## Ba$_{2}$La$_{6}$Sb$_{7}$ [Fm$\bar{3}$m]
r2SCAN results
maximum local magnetic moment: 0.03 μ_B
spontaneous magnetization: 0.02 T
magnitude of the spin polarisation of the Fermi-level density of states: 3 %
ferromagnetic stabilization energy relative to the lowest competing magnetic order: 36 meV per magnetic atom

## bismuth tellurium iodide [P3m1]
HSE06 results
calculated energy gap: 1.70 eV
lab value: band gap 0.36 eV (trigonal polar layered, optical spectroscopy)

## IrPtSi [Pnma]
r2SCAN results
E$_{form}$: -0.74 eV/atom

## YZr$_{3}$N$_{5}$ [Cm], helium interstitial
r2SCAN results
binding energy of a single interstitial He atom: -0.62 eV
lattice volume expansion due to a single helium interstitial: 1.7 Å^3
change in total magnetic moment of the cell on adding one He atom: 0.00 μ_B